PbBr2 (space group P-3m1) / HSE06+D3 / calculated min. direct gap: 3.30 eV / calculated E_g (with SOC): 2.58 eV / D_calc: 5.95 g/cm³ / energy above the lowest-energy combination of other phases: 47 meV per atom [expt.: PbBr2 (Pnma): band gap 4.23 eV (from exciton spectrum), band gap 4.1 eV (8 K, two-photon excitation spectroscopy), density 6.66 g/cm³ (given as specific gravity)]
orthorhombic GaIn3O6 (space group Pna21, #33) / HSE / calculated min. direct gap: 2.88 eV / calculated E_g (with SOC): 2.88 eV
cubic Nd3AsSe3 (space group I4132, #214) / HSE (remark: 4f levels left out) / calculated min. direct gap: 1.01 eV / calculated E_g (with SOC): 0.87 eV
monoclinic Zn14Mg9Cu2Te24 (space group Pm, #6) / r²SCAN / calculated min. direct gap: 1.53 eV
orthorhombic GaZnON (space group Pmn21, #31) / HSE / calculated min. direct gap: 2.57 eV / calculated E_g (with SOC): 2.57 eV / D_calc: 5.89 g/cm³ / energy above the lowest-energy combination of other phases: -1 meV per atom
BaPbF6 (space group R-3) / HSE / calculated min. direct gap: 5.51 eV
tetragonal AlInSi2Se4S2 (space group I4/mcm, #140) / HSE / calculated min. direct gap: 2.40 eV
rhombohedral AcKTe2 (space group R-3m, #166) / r²SCANh / calculated min. direct gap: 3.17 eV / calculated E_g (with SOC): 2.44 eV / D_calc: 5.19 g/cm³ / energy above the lowest-energy combination of other phases: -122 meV per atom
tetragonal AlInHgTe4 (space group I-4, #82) / HSE / calculated min. direct gap: 1.76 eV / calculated E_g (with SOC): 1.46 eV / D_calc: 5.90 g/cm³ / energy above the lowest-energy combination of other phases: -2 meV per atom
hexagonal La3LiSiS7 (space group P63, #173) / HSE / calculated min. direct gap: 2.92 eV / calculated E_g (with SOC): 2.75 eV
Si2C2O (space group R-3m) / r²SCAN / calculated min. direct gap: 2.58 eV
BaTb2O4 (space group Pnma) / HSE (remark: 4f levels left out) / calculated min. direct gap: 4.72 eV
tetragonal CsBa2Ta2O9B (space group P-421m, #113) / HSE / calculated min. direct gap: 3.86 eV
triclinic InLiSiTeSe3 (space group P1, #1) / HSE / calculated min. direct gap: 3.09 eV / calculated E_g (with SOC): 2.83 eV
monoclinic Al4Sb2Te2Se (space group Cc, #9) / HSE / calculated min. direct gap: 2.29 eV / calculated E_g (with SOC): 2.09 eV
orthorhombic SnCa4As4 (space group P212121, #19) / HSE / calculated min. direct gap: 1.40 eV / calculated E_g (with SOC): 1.24 eV
triclinic TaLu3O7 (space group P-1, #2) / HSE / calculated min. direct gap: 5.11 eV
monoclinic Ag2SiTe3 (space group Cc, #9) / HSE / calculated min. direct gap: 1.06 eV / D_calc: 5.68 g/cm³
triclinic Nb2Sr5O10 (space group P1, #1) / HSE / calculated min. direct gap: 4.45 eV
LiCuZnAl2Se2S3 (space group C2221) / HSE / calculated min. direct gap: 3.25 eV / D_calc: 3.59 g/cm³ / energy above the lowest-energy combination of other phases: 17 meV per atom
Ge3F8 (space group P21/c) / r²SCAN+rVV10 / calculated min. direct gap: 5.03 eV
triclinic MnLi3K2O4 (space group P-1, #2) / r²SCAN+U / calculated min. direct gap: 1.66 eV
LiCu2Mg2Be2Al3S10 (space group P21) / HSE / calculated min. direct gap: 4.02 eV
tetragonal Sr2BO8H4P (space group I-4, #82) / HSE / calculated min. direct gap: 7.57 eV